Computed values

Calculations on TbCoGa5 (P4/mmm) (no spin) with r²SCAN yield a D_calc of 7.94 g/cm^3 and a density of states at the Fermi level of 0.257 per eV per atom.
With r²SCAN, we obtain for the (10-14) rhombohedral RbYO2 surface (R-3m) an E_surf of 0.59 J m-2.
With r²SCAN, we obtain for a dilute solid solution of copper in rhombohedral Nb7Pt (R-3m) a solution energy of Cu of 0.27 eV, an enthalpy of solution of Cu at saturation of 0.30 eV, a volume change per Cu solute atom of -1.7 Å³ and a solution enthalpy difference (at saturation minus from the element) of 0.03 eV.
With HSE06 with spin-orbit coupling, we obtain for SrPbSe2 (P4/mmm) a calculated bandgap energy of 0.49 eV.
With HSE06, we obtain for orthorhombic Ba2CoO4 (Pnma) a mean atomic volume of 16.9 Å3/atom. In the lab, Ba2CoO4 (Pnma) shows a volume of 16.52 Å³/atom (diffraction).
With r²SCAN, we obtain for the (10-14) hexagonal FeWN2 surface (P63/mmc) an E_surf of 2.35 J m-2.
With HSE06, as a correction to r2SCAN+rVV10, we obtain for the (010) surface of SiTe (Cmc21) a HSE06 E_vac − E_VBM at the most stable surface of 4.76 eV and an electron affinity χ calculated with HSE06 of 3.65 eV.
Calculations on triclinic Cu2VO3(AsO4) (P-1) with r2SCAN+U+rVV10 yield a mean atomic volume of 12.6 Å3/atom.